compound & symmetry & case & method & remark & result & experiment \\
\hline
tetragonal Pb$_4$SSe$_3$ & I4/mmm & uniaxial [001] strain of +2.25% & SCAN & - & computed minimum direct band gap 0.479 eV & - \\
rhombohedral Li$_2$NbOsO$_6$ & R3 & -2.4% biaxial strain parallel to (0001) & DFT-PBEsol & doubtful & volume 10.0 Å³/atom & - \\
cubic MnTe & Fm$\bar{3}$m & - & DFT (LDA) & not the ground state & Θ$_D$ (elastic) 274.9 K & MnTe (P63/mmc): Debye temperature 166 K (calorimetric, from heat capacity at 80 to 100 K) \\
monoclinic GaAlAs$_2$ & Cm & +1% biaxial strain parallel to (001) & DFT (LDA) & - & computed minimum direct band gap 0.652 eV & - \\
rhombohedral Fe$_4$Co & R$\bar{3}$m & - & DFT-PBE & - & total magnetic moment per atom 2.36 μB per atom & - \\
orthorhombic TiV$_2$NbO$_8$ & Cmm2 & uniaxial [001] strain of -1% & AM05 & - & D(E) averaged from about 0.4 eV below to about 0.4 eV above E$_F$ 0.405 states/eV per atom; spin polarisation near the Fermi level 75.53 %; highest spin magnetic moment among all atomic sites 1.342 Bohr magnetons & - \\
hexagonal CdS & P$\bar{6}$m2 & - & PBE+D3(BJ) & - & volume 20.6 Å³/atom & CdS (F-43m): volume 24.81 Å³/atom (diffraction) \\
cubic La$_4$NiCd & F$\bar{4}$3m & - & DFT-PBE & - & enthalpy of formation -0.26 eV/atom & - \\
hexagonal WMoCo$_6$ & P$\bar{6}$m2 & uniaxial [11$\bar{2}$0] strain of +3% & DFT-PBE & - & D(E) averaged from about 0.2 eV below to about 0.2 eV above E$_F$ 0.714 states/eV per atom; spin polarisation near the Fermi level -20.34 %; highest spin magnetic moment among all atomic sites 0.395 Bohr magnetons; E$_{strain}$ 10.92 meV atom⁻¹; uniaxial normal stress (compression negative) 9.863 GPa & - \\
InAl3O6 & R3 & +2% biaxial strain in the (0001) plane & MACE-MPA-0 (machine-learned potential) & - & E$_{strain}$ 10.91 meV atom⁻¹; mean in-plane stress (negative in compression) 8.742 GPa & - \\
tetragonal Re$_2$MoO$_9$ & P4/mmm & uniaxial [110] strain of -2% & DFT-PBE & - & D(E) averaged from about 0.4 eV below to about 0.4 eV above E$_F$ 0.173 states/eV per atom; E$_{strain}$ 3.949 meV atom⁻¹; uniaxial normal stress (compression negative) -4.410 GPa & - \\
InScN2 & P3m1 & -1% biaxial strain in the (0001) plane & DFT-PBEsol & - & E$_{strain}$ 2.086 meV atom⁻¹; mean in-plane stress (negative in compression) -2.195 GPa & - \\
tetragonal K$_2$ClF & P4/mmm & - & DFT-PBE & - & Voigt–Reuss–Hill shear modulus 11.43 GPa; Hill-averaged Young's modulus 28.80 GPa; elastic stiffness coefficient c$_{11}$ 34.61 GPa; elastic stiffness coefficient c$_{12}$ 17.08 GPa; elastic stiffness coefficient c$_{13}$ 8.13 GPa & - \\
MnBi2Se4 & - & sheet & DFT-HSE06 & - & E$_{vac}$ − E$_{VBM}$ 5.88 eV & - \\
trigonal W$_3$MoS$_3$Se$_5$ & P3m1 & uniaxial [11$\bar{2}$0] strain of -1% & PBE+D3(BJ) & - & E$_{strain}$ 1.294 meV atom⁻¹; uniaxial normal stress (compression negative) -2.138 GPa & - \\
graphite (C) & P6$_3$/mmc & +3% biaxial strain parallel to (0001) & GFN1-xTB (tight binding) & - & lowest zone-center optical phonon frequency (negative if imaginary) 12.14 1/cm & - \\
CaZnSeTe & R3m & - & DFT-PBEsol & - & orientationally averaged effective hole mass (harmonic average) 0.378 m₀ & - \\
cubic CdZnGa$_4$O$_8$ & F$\bar{4}$3m & (110) plane strained biaxially by -3.6%, remaining dimensions unchanged & DFT (LDA) & doubtful & orientationally averaged effective hole mass (harmonic average) 1.858 m₀ & - \\
rhombohedral MgCdHf$_2$O$_6$ & R3 & - & DFT-PBE & - & volume 12.6 Å³/atom & - \\
monoclinic Li$_2$Zn$_2$GaSb & Pm & -2.4% biaxial strain parallel to (001) & DFT-PBE & - & unit-cell parameter a 7.535 angstrom; lattice parameter b 4.307 angstrom; lattice parameter c 9.904 angstrom; mass density 5.210 g/cc; mean nearest-neighbour distance 2.602 angstrom; shortest Zn nearest-neighbour distance 2.461 angstrom & - \\
TaGeC2 & P63mc & - & PET-MAD-S 1.6 (machine-learned potential) & without LO-TO splitting & highest-frequency Γ mode without LO–TO splitting 701 1/cm & - \\
monoclinic HfSnS$_2$Se$_2$ & P2/m & - & DFT (LDA) & - & electronic DOS g(E$_F$) 0.186 states/eV per atom & - \\
Al2Cu & C2/m & +1% biaxial strain in the (001) plane, other dimensions held & DFT-PBEsol & - & D(E) averaged from about 0.2 eV below to about 0.2 eV above E$_F$ 0.278 states/eV per atom & - \\
monoclinic Ta$_3$Nb$_4$VN$_8$ & Cm & -2.4% biaxial strain parallel to (001) & DFT-PBEsol & - & D(E) averaged from about 0.4 eV below to about 0.4 eV above E$_F$ 0.111 states/eV per atom; E$_{strain}$ 30.26 meV atom⁻¹; mean in-plane stress (negative in compression) -20.27 GPa & - \\
rocksalt YSe & - & - & DFT-PBE & - & volume 24.0 Å³/atom & volume 23.19 Å³/atom (diffraction) \\
Sn & P63/mmc & - & DFT-PBE & - & volume 37.3 Å³/atom & Sn (I41/amd): volume 27.05 Å³/atom (diffraction) \\
ZrSe2 & P-3m1 & - & DFT (LDA) & - & lowest zone-center optical phonon frequency (negative if imaginary) 121.4 1/cm & - \\
trigonal WMoS$_2$Te$_2$ & P3m1 & - & DFT (LDA) & doubtful: the gap is so narrow that the bands may be crossed or inverted & computed electronic band gap 0.07 eV & - \\
ReMo2NbS8 & Imm2, #44 & - & PBE+D3(BJ) & - & volume 17.4 Å³/atom & - \\
orthorhombic TaW & Cmmm & fixed HfW cell & DFT-PBE & - & compression modulus 178 GPa & - \\
orthorhombic GaAl$_2$BN$_4$ & Fmm2 & - & mBJ & - & electron effective mass m* 0.46 m₀ & - \\
B2 CoFe & - & - & r²SCAN+rVV10 & - & volume 11.3 Å³/atom & volume 11.66 Å³/atom (diffraction) \\